DFT results

At the MACE-MPA-0+D3(BJ) (machine-learned potential) level, ordered SnS₁.₂₅Se₀.₇₅ (Pm) (Pm chemical order, 33% hetero-pairs) shows an atomic volume of 24 A^3/atom.
As measured, unstrained LaPt2B (P6222) has a volume of 17.38 Å³/atom (diffraction). At the PET-OMAD-S (machine-learned potential) level, LaPt₂B (lanthanum platinum boride) (P6₂22) (+4.5% biaxial strain parallel to (0001)) shows an atomic volume of 18 A^3/atom.
According to GGA-PBE, PbTiO₂Te (I4mm) (at 10 gigapascals) has an atomic volume of 17 A^3/atom.
Experimentally, WO3 (P21/c) has a volume of 13.22 Å³/atom (diffraction). At the MACE-MPA-0 (machine-learned potential) level, WO₃ (tungsten oxide) (P1) (remark: doubtful) shows an atomic volume of 17 A^3/atom.
At the GGA-PBE level, InAlO₃ (indium aluminum oxide) (R-3c) shows an atomic volume of 10 A^3/atom.
At the MACE-MPA-0 (machine-learned potential) level, ZnBi₂O₆ (zinc bismuth oxide) (Pmn2₁) (uniaxially strained by +2.4% along [010]) (remark: doubtful) shows an atomic volume of 14 A^3/atom.
At the r2SCAN+D3(BJ)-ATM level, ordered Ga₀.₂₅Sc₀.₅Al₀.₂₅N (I4/mmm) (at 6 gigapascals) shows an atomic volume of 10 A^3/atom.
Experimentally, unstrained ZrSiO4 (I41/amd) has a volume of 10.97 Å³/atom (diffraction). According to rigid-ion Morse (force field), ZrSiO₄ (I4₁/amd) (-1.5% biaxial strain parallel to (100)) has an atomic volume of 11 A^3/atom.
At the GFN1-xTB (tight binding) level, GaAl₅P₆ (gallium aluminum phosphide) (Cm) (+1% biaxial strain parallel to (100)) shows an atomic volume of 22 A^3/atom.
At the CHGNet 0.3.0 (machine-learned potential) level, ordered Mg₀.₅Zn₀.₅O (R-3m) (uniaxially strained by -3% along [0001]) shows an atomic volume of 10 A^3/atom.
Experiment gives Zr3GeO8 (I-42m) a volume of 10.91 Å³/atom (diffraction). At the rigid-ion Morse (force field) level, Zr₃GeO₈ (P4/mmm) shows an atomic volume of 11 A^3/atom.
According to GFN1-xTB (tight binding), CoNi₃Si₄ (cobalt nickel silicide) (Pm) (+3% biaxial strain parallel to (010)) has an atomic volume of 14 A^3/atom.
According to r²SCAN, ordered InP₀.₅As₀.₅ (P3m1) has an atomic volume of 27 A^3/atom.
According to r2SCAN+rVV10, PtNi₃GeSi₃ (Pm) has an atomic volume of 13 A^3/atom.
At the GGA-PBEsol level, In₂Al₅As₇ (indium aluminum arsenide) (I-4m2) shows an atomic volume of 24 A^3/atom.
According to r2SCAN+rVV10, ReCl₆ (rhenium chloride) (R-3) has an atomic volume of 24 A^3/atom.
As measured, TiO2 (P42/mnm) has a volume of 10.41 Å³/atom (diffraction). According to PET-OMat-S (machine-learned potential), TiO₂(B) has an atomic volume of 12 A^3/atom.
At the MACE-MPA-0 (machine-learned potential) level, ordered Mg₀.₇₅Zn₀.₂₅O (C2/m) (C2/m chemical order, 42% hetero-pairs) shows an atomic volume of 10 A^3/atom.
According to GGA-PBE, CsRbHfF₆ (cesium rubidium hafnium fluoride) (P3m1) (uniaxially strained by +1% along [11-20]) has an atomic volume of 20 A^3/atom.
At the GGA-PBEsol level, the Pt-Pd-Zn compound PtPdZn₂ (Pmmm) (+2% biaxial strain parallel to (001)) shows an atomic volume of 14 A^3/atom.
As measured, AgBr (Fm-3m) at ambient pressure has a volume of 24.07 Å³/atom (diffraction). According to DFT-LDA, rock-salt AgBr (Fm-3m) (at 2 GPa) has an atomic volume of 21 A^3/atom.
According to PET-OMAD-S (machine-learned potential), BaZrPI (R3m) (-1.6% biaxial strain parallel to (10-10)) has an atomic volume of 27 A^3/atom.
At the GGA-PBE level, the Ti-Nb-Co-Ni compound Ti₂Nb₂Co₅Ni (P4/mmm) (uniaxially strained by -0.75% along [110]) shows an atomic volume of 13 A^3/atom.
At the vdW-DF-C09 level, ordered ZrS₁.₅Se₀.₅ (P3m1) shows an atomic volume of 23 A^3/atom.